First-principles data

Compound, Space group, System, measured, Theory, Remark, Result
FeSb2, Pnnm, "(010) surface, 9.6 Å film", -, DFT-PBEsol, doubtful, density of states within about 0.2 eV of the Fermi level 0.845 states/eV per atom
rhombohedral Bi, -, "(0001) slab, film 15.5 angstroms in thickness", -, WC, doubtful, density of states within about 0.2 eV of the Fermi level 0.133 states/eV per atom
TaSnSe₄, "P2/m, monoclinic", -, -, vdW-DF-C09, -, density of states within about 0.2 eV of the Fermi level 0.447 states/eV per atom
TiMo5, P2/m, "(100) surface, 5.5 Å film", -, DFT-PBE, -, density of states within about 0.2 eV of the Fermi level 1.173 states/eV per atom
TiPt3, -, "(111) film, about 9 Å thick", -, WC, -, density of states within about 0.2 eV of the Fermi level 0.492 states/eV per atom
MnP-type CrAs, -, "(100) slab, film 8.4 angstroms in thickness", -, DFT (LDA), "doubtful: the cells may differ in a second way, such as a distortion that only some of them made, so their differences needn't come from the stated change", density of states within about 0.2 eV of the Fermi level 0.645 states/eV per atom; spin polarisation near the Fermi level 44.85 %; largest spin moment on one atom 3.293 μB
L12 HfAl₃, -, "(111) slab, film 16.4 angstroms in thickness", -, DFT-PBE, -, density of states within about 0.2 eV of the Fermi level 0.387 states/eV per atom
AgAl₃, -, "thin film exposing the (100) face, ~10 Å slab cut parallel to {111} of the cubic parent structure, with Mg occupying the outermost Al sites", -, DFT-PBE, doubtful, density of states within about 0.2 eV of the Fermi level 0.336 states/eV per atom
ZrPtGe₂, "Pmn2₁, orthorhombic", -, -, vdW-DF-cx, -, density of states within about 0.2 eV of the Fermi level 0.410 states/eV per atom
Ru₂Ir, "C2/m, monoclinic", "(001) slab, film 6.2 angstroms in thickness", -, vdW-DF-cx, -, density of states within about 0.2 eV of the Fermi level 1.413 states/eV per atom
TaNbP₂, "Pmm2, orthorhombic", "(010) slab, film 8.3 angstroms in thickness", -, DFT-PBEsol, -, density of states within about 0.2 eV of the Fermi level 0.601 states/eV per atom
Pt₂GeSi, "Pmn2₁, orthorhombic", "(100) slab, film 5.4 angstroms in thickness", -, DFT (LDA), -, density of states within about 0.2 eV of the Fermi level 0.429 states/eV per atom
rutile VO₂, "P4₂/mnm, tetragonal", "(001) slab, film 7.1 angstroms in thickness", -, DFT-PBE, -, density of states within about 0.2 eV of the Fermi level 0.453 states/eV per atom; spin polarisation near the Fermi level 95.30 %; largest spin moment on one atom 0.991 μB
CuBi, "P6₃/mmc, hexagonal", "(101̄0) slab, film 15.0 angstroms in thickness", -, DFT-PBEsol, -, density of states within about 0.2 eV of the Fermi level 0.329 states/eV per atom
TiRu2Al, P4/mmm, "(110) surface, 10.7 Å film", -, DFT-PBEsol, -, density of states within about 0.2 eV of the Fermi level 0.674 states/eV per atom
Mo₂Re, "Fmmm, orthorhombic", "(001) slab, film 6.6 angstroms in thickness", -, DFT (LDA), -, density of states within about 0.2 eV of the Fermi level 1.232 states/eV per atom
delta-AuSn, "P6₃/mmc, hexagonal", "(101̄0) slab, film 15.0 angstroms in thickness", -, DFT (r2SCAN), -, density of states within about 0.2 eV of the Fermi level 0.422 states/eV per atom
V₃B₂, "P4/mbm, tetragonal", -, -, DFT (LDA), -, density of states within about 0.2 eV of the Fermi level 0.363 states/eV per atom
ZrMoN₂, "P6̄m2, hexagonal", "(112̄0) slab, film 4.5 angstroms in thickness", -, DFT-PBEsol, -, density of states within about 0.2 eV of the Fermi level 0.629 states/eV per atom
Zn, -, "thin film exposing the (0001) face, ~7 Å thick, outermost Zn replaced by Hg", -, MS2, doubtful, density of states within about 0.2 eV of the Fermi level 0.227 states/eV per atom
LaRhGe₃, "I4mm, tetragonal", -, -, r2SCAN+rVV10, -, density of states within about 0.2 eV of the Fermi level 0.311 states/eV per atom
B27 FeB, -, -, "ordered moment 1.1 μB (for Fe, 4 K, magnetisation)", DFT-PBE, -, density of states within about 0.2 eV of the Fermi level 0.783 states/eV per atom; spin polarisation near the Fermi level -74.18 %; largest spin moment on one atom 1.204 μB
CoAg₂Cu, "C2/m, monoclinic", "(010) slab, film 5.4 angstroms in thickness", -, DFT-PBEsol, -, density of states within about 0.2 eV of the Fermi level 0.958 states/eV per atom; spin polarisation near the Fermi level -60.14 %; largest spin moment on one atom 1.770 μB
TiMo, "Cmmm, orthorhombic", "(010) slab, film 4.7 angstroms in thickness", -, r2SCAN+SOC, -, density of states within about 0.2 eV of the Fermi level 1.159 states/eV per atom
TiNbSi₄, "F222, orthorhombic", "(110) slab, film 4.2 angstroms in thickness", -, DFT-PBE, -, density of states within about 0.2 eV of the Fermi level 0.756 states/eV per atom
L21 Ni₂MnIn, -, "(110) slab, film 6.3 angstroms in thickness", -, DFT-PBEsol, -, density of states within about 0.2 eV of the Fermi level 0.658 states/eV per atom; spin polarisation near the Fermi level -19.49 %; largest spin moment on one atom 3.619 μB
orthorhombic RuB₂, -, "(100) slab, film 8.5 angstroms in thickness", -, DFT (r2SCAN), -, density of states within about 0.2 eV of the Fermi level 0.267 states/eV per atom
Ba₃Sr, "Fm3̄m, cubic", "(110) slab, film 6.8 angstroms in thickness", -, DFT-PBEsol, -, density of states within about 0.2 eV of the Fermi level 1.467 states/eV per atom
B2 MgLa, -, "(110) slab, film 16.8 angstroms in thickness", -, DFT-PBE, -, density of states within about 0.2 eV of the Fermi level 1.111 states/eV per atom
ThGe₂, -, "thin film exposing the (001) face, ~10 Å thick, outermost Th replaced by Sc", -, DFT-PBEsol, -, density of states within about 0.2 eV of the Fermi level 0.519 states/eV per atom
Zr₂PdZn, -, "thin film exposing the (110) face, ~10 Å thick, outermost Pd replaced by Au", -, DFT-PBEsol, -, density of states within about 0.2 eV of the Fermi level 1.082 states/eV per atom
InBi, -, "(100) film, about 12 Å thick", -, DFT-PBEsol, doubtful, density of states within about 0.2 eV of the Fermi level 0.537 states/eV per atom